{"formula": "cubic niobium nitride", "sg": "Fm-3m", "case": "on the lattice of ZrN", "xc": "GGA-PBEsol", "K_0 [GPa]": 191, "measured": "unstrained NbN (Fm-3m): bulk modulus = 292 GPa (single crystal, from measured single-crystal elastic constants)"}
{"formula": "Al3P2As", "sg": "P3m1", "xc": "GGA-PBE", "K_0 [GPa]": 77}
{"formula": "trigonal ordered Ga0.5Al0.5Bi", "sg": "P3m1", "xc": "PET-OMat-S (machine-learned potential)", "K_0 [GPa]": 36}
{"formula": "CaF2-type PtGa2", "xc": "GGA-PBEsol", "K_0 [GPa]": 130}
{"formula": "Al2AsSb", "sg": "P-4m2", "case": "on the lattice of Ga2AsSb", "xc": "PBEsol+D3(BJ)+SOC", "K_0 [GPa]": 71}
{"formula": "orthorhombic SnGeSi2O8", "sg": "Pmmm", "xc": "rigid-ion Morse (force field)", "K_0 [GPa]": 278}
{"formula": "hexagonal LiCuSn", "sg": "P63/mmc", "xc": "MACE-MPA-0 (machine-learned potential)", "K_0 [GPa]": 59}
{"formula": "trigonal GaBiO4", "sg": "P3121", "xc": "MACE-MPA-0 (machine-learned potential)", "K_0 [GPa]": 24}
{"formula": "GaAsP2Te6", "sg": "R3", "xc": "rVV10", "K_0 [GPa]": 24}
{"formula": "rocksalt vanadium nitride", "xc": "PET-OMat-S (machine-learned potential)", "K_0 [GPa]": 283, "measured": "VN (Fm-3m): bulk modulus = 268 GPa (single crystal, film, Voigt-Reuss-Hill average of measured single-crystal elastic constants)"}
{"formula": "FeNi9", "sg": "P-6m2", "xc": "PET-OMat-S (machine-learned potential)", "K_0 [GPa]": 178}
{"formula": "InTe", "sg": "C2/m", "xc": "PBE+D3(BJ)", "K_0 [GPa]": 30, "measured": "InTe (I4/mcm): bulk modulus = 28.7 GPa (high-pressure diffraction)"}
{"formula": "CdHgSeTe", "sg": "P3m1", "xc": "PET-OMat-S (machine-learned potential)", "K_0 [GPa]": 37}
{"formula": "Nb2TiRe", "sg": "P2/m", "xc": "MACE-MPA-0 (machine-learned potential)", "K_0 [GPa]": 213}
{"formula": "rhombohedral ordered Mg0.4Zn0.6O", "sg": "R3m", "xc": "SevenNet-0 (machine-learned potential)", "K_0 [GPa]": 122}
{"formula": "rhombohedral ordered NiGe0.25Si0.75", "sg": "R3", "xc": "PET-OMat-S (machine-learned potential)", "K_0 [GPa]": 163}
{"formula": "cubic GdY3Ni4Sb4", "sg": "P-43m", "xc": "MACE-MPA-0 (machine-learned potential)", "K_0 [GPa]": 97}
{"formula": "tetragonal ordered Zr0.5Ti0.5N", "sg": "P4/mmm", "xc": "r²SCAN", "K_0 [GPa]": 271}
{"formula": "hexagonal sodium selenide", "sg": "P63/mmc", "case": "at 0.5 GPa", "xc": "GGA-PBE", "K_0 [GPa]": 27}
{"formula": "monoclinic Os4Li3Si3", "sg": "C2/m", "xc": "PET-MAD-S 1.6 (machine-learned potential)", "K_0 [GPa]": 170}
{"formula": "L12 NbRu3", "xc": "CHGNet 0.3.0 (machine-learned potential)", "K_0 [GPa]": 238}
{"formula": "tetragonal LaZnPO", "sg": "P4/nmm", "xc": "GGA-PBE", "K_0 [GPa]": 73}
{"formula": "InBP2", "sg": "P-4m2", "xc": "SevenNet-0 (machine-learned potential)", "K_0 [GPa]": 77}
{"formula": "tetragonal Co2PtSi6", "sg": "I4/mmm", "xc": "SevenNet-0 (machine-learned potential)", "K_0 [GPa]": 138}